Calculated properties

| compound | symmetry | case | method | remark | result | measured |
|---|---|---|---|---|---|---|
| In2Te3 | P21/m | - | revTPSS | - | calculated smallest direct gap 0.394 eV | In2Te3 (F-43m): smallest direct gap 1.14 eV (298 K) |
| Ca$_{3}$Ga$_{2}$O$_{6}$ (calcium gallium oxide) | I4/mmm | at 6 GPa | G0W0+BSE | - | E$_{b}$^exc of the direct-exciton ground state 0.631 eV; optical gap (lowest bright exciton) 4.099 eV; index of refraction at 589 nm (excitons included) 1.935 | - |
| Fr$_{2}$MoAgCl$_{6}$ (francium molybdenum silver chloride) | Fm$\bar{3}$m | - | optPBE-vdW | - | Poisson's ratio (Hill) 0.333; polycrystalline longitudinal elastic wave velocity v$_{l}$ 2.977 km s⁻¹; polycrystalline transverse sound velocity 1.491 km s⁻¹; Debye temperature (elastic) 161.7 K | - |
| MgCd2Zn2Te5 | R3m | - | r2SCAN | - | crystallographic density D$_{x}$ 5.245 g/cm³; mean nearest-neighbor separation 2.727 angstrom; lattice parameter a 4.485 angstrom; unit cell dimension c 55.48 angstrom; average distance from the Te site to its 4 nearest neighbors 2.758 angstrom | - |
| SiC$_{2}$N$_{4}$ | Pn$\bar{3}$m | at 4 GPa | PBEsol | - | calculated smallest direct gap 4.306 eV | - |
| 3R-MoSSe | - | - | vdW-DF | - | calculated VBM–CBM gap 0.88 eV | MoSSe (P3m1): optical gap 1.68 eV (film, 1 layer, photoluminescence) |
| LuTl$_{2}$InCl$_{6}$ (lutetium thallium indium chloride) | R3 | - | HSE06 | - | single-crystal elastic constant C13 11.73 GPa; single-crystal elastic constant C33 13.46 GPa; single-crystal elastic constant C44 5.58 GPa; Poisson's ratio (Hill) 0.376; polycrystalline longitudinal elastic wave velocity v$_{l}$ 2.131 km s⁻¹; polycrystalline transverse sound velocity 0.950 km s⁻¹ | - |
| Hf-Rh-Pd compound HfRh$_{2}$Pd | P4/mmm | - | PET-OMAD-S (machine-learned potential) | - | shear modulus (VRH average) 106.9 GPa; Hill-averaged Young's modulus 276.0 GPa; single-crystal elastic constant C11 319.8 GPa; single-crystal elastic constant C12 165.4 GPa; single-crystal elastic constant C13 172.9 GPa; single-crystal elastic constant C33 314.6 GPa | - |
| BaAuAgGe2 | F222 | - | LDA | - | density of electronic states g(E) within roughly 0.4 eV on either side of the Fermi level 0.385 states/eV per atom | - |
| Nb-Rh-Al compound NbRh$_{2}$Al | P4/mmm | - | PET-MAD-S 1.6 (machine-learned potential) | - | shear modulus (VRH average) 80.07 GPa; Hill-averaged Young's modulus 211.4 GPa; single-crystal elastic constant C11 316.0 GPa; single-crystal elastic constant C12 102.7 GPa; single-crystal elastic constant C13 158.7 GPa; single-crystal elastic constant C33 293.0 GPa | - |
| Zr-Ru-Co-Ga compound ZrRuCoGa | F$\bar{4}$3m | - | HISS | without LO-TO splitting | highest optical phonon frequency at Γ 252 cm-1 | - |
| ordered Al$_{0.25}$In$_{0.25}$Ga$_{0.5}$P$_{0.75}$As$_{0.25}$ | Cm | - | mBJ | - | calculated smallest direct gap 2.175 eV | - |
| YNi$_{2}$Si$_{2}$ (yttrium nickel silicide) | I4/mmm | +1% biaxial strain in the (110) plane | r2SCAN | - | lattice parameter a 3.951 angstrom; unit cell dimension c 9.585 angstrom; crystallographic density D$_{x}$ 5.825 g/cm³; mean nearest-neighbor separation 2.441 angstrom; minimum distance from Ni to its nearest neighbors 2.295 angstrom; longest center-to-vertex distance in the Ni coordination polyhedron 2.295 angstrom | unstrained YNi2Si2 (I4/mmm): a = 3.955, c = 9.568 Å (powder, X-ray diffraction) |
| WIrO$_{4}$ (tungsten iridium oxide) | Cmmm | - | r2SCAN | - | density of electronic states g(E) within roughly 0.2 eV on either side of the Fermi level 0.230 states/eV per atom | - |
| Ti-Ta-Cu compound TiTaCu$_{2}$ | Pmmm | - | PBEsol | - | cell volume per atom 14.1 A^3/atom | - |
| Ga4Te3Se3 | P1 | - | PBEsol | - | highest Gamma-point phonon wavenumber of the calculated cell 267.2 cm-1; mixing enthalpy with respect to Cc Ga$_{2}$Se$_{3}$ and Cc Ga$_{2}$Te$_{3}$ 7.264 meV/atom; directionally averaged hole effective mass (harmonic mean) 0.288 m₀ | - |
| ordered MgCuAs$_{0.25}$P$_{0.75}$ | I4mm | - | r2SCAN | - | calculated VBM–CBM gap 0.32 eV | - |
| rock-salt MgSe | Fm-3m | -1% biaxial strain in the (001) plane | r2SCAN | - | elastic strain energy 1.911 meV/atom; ⟨σ$_{∥}$⟩ (tension positive) -1.506 GPa | - |
| CdPt$_{5}$Sb (cadmium platinum antimonide) | P4/mmm | - | r2SCAN | - | cell volume per atom 17.4 A^3/atom | - |
| Al3GaN3P | Cm | - | PBEsol | doubtful: the gap is so narrow that the bands may be crossed or inverted | calculated VBM–CBM gap 0.13 eV | - |
| magnesium iodide | R$\bar{3}$m | - | RPA@r2SCAN | - | formation energy -1.46 eV/atom | MgI2 (P-3m1): formation enthalpy -86.8 kcal/mol (298 K) |
| Sr-Ag-Al-Sn compound Sr$_{6}$Ag$_{3}$AlSn$_{2}$ | C2 | +1% uniaxial strain along [001] | HSE06 | - | calculated VBM–CBM gap 0.00 eV | - |
| WO3 | P-421m | +1.5% biaxial strain in the (001) plane | MACE-MPA-0 (machine-learned potential) | doubtful | lowest zone-center optical phonon frequency (negative if imaginary) 39.06 cm-1 | - |
| matlockite-type BaFBr | P4/nmm | - | HSE06 | - | calculated smallest direct gap 6.098 eV | optical gap 7.6 eV (excitation spectrum threshold) |